Simulation summary

With Stillinger-Weber (force field), we obtain for zinc-blende ZnSe a volume of 23 Å³/atom. In the lab, ZnSe (F-43m) shows a volume of 22.55 Å³/atom (diffraction).
Calculations on orthorhombic CSi₇ (space group Amm2) with GFN1-xTB (tight binding) yield a lowest optical phonon at the zone centre (negative if imaginary) of 72.36 cm⁻¹.
With vdW-DF-C09, we obtain for Ti3Nb2Al3 (space group P63/mcm) (+1.5% biaxial strain in the (10-10) plane, other dimensions held) a calculated band gap of 0.0 eV.
With DFT (PBEsol), we obtain for trigonal In₂Al₄N₅P (space group P3m1) (+1% (0001) biaxial strain, out-of-plane dimension fixed) a mean distance to the nearest neighbour of 1.965 Å, a shortest distance from Al to its first shell of neighbours of 1.873 Å and a longest distance from Al to its first shell of neighbours of 2.028 Å.
With HSE06@PBE, we obtain for a free-standing 2D crystal of yttrium oxychloride (YOCl) an ionization energy of 8.4 eV.
With r2SCAN+D3(BJ), we obtain for BiAlSb2Te6 (space group R3m) (+1.6% biaxial strain in the (0001) plane) a strain normal to the (0001) plane of -1.697 %.
With DFT (PBE), we obtain for MgZnO2 (space group R3m) (-4.5% biaxial strain in the (0001) plane, other dimensions held) (remark: without LO-TO splitting) a top optical phonon of 600 cm-1.
Calculations on trigonal ordered CdSe₀.₅Te₀.₅ (space group P3m1) (biaxial ε∥ = -3%, (0001) plane) with PET-OMat-S (machine-learned potential) yield a lowest optical phonon at the zone centre (negative if imaginary) of 29.13 cm⁻¹.
Calculations on ilmenite TiFeO₃ (space group R3̄) (biaxial ε∥ = +2%, (0001) plane) with DFT (PBE) yield a volume of 11 Å³/atom. In the lab, unstrained TiFeO3 (R-3) shows a volume of 10.53 Å³/atom (diffraction).
With DFT (PBE), we obtain for orthorhombic barium iodide (BaI₂) (space group Pnma) a volume of 45 Å³/atom. In the lab, it shows a volume of 42.18 Å³/atom (diffraction).
With CHGNet 0.3.0+D3(BJ) (machine-learned potential), we obtain for monoclinic CdZn₅O₆ (space group Cm) (biaxial ε∥ = -4.5%, (010) plane) an energy relative to the unstrained cell of 19.33 meV/atom and a mean in-plane stress, positive in tension of -4.894 GPa.
Calculations on tetragonal LuPb₂AsSe₆ (space group P4/mmm) with DFT (PBE) yield a volume of 30 Å³/atom.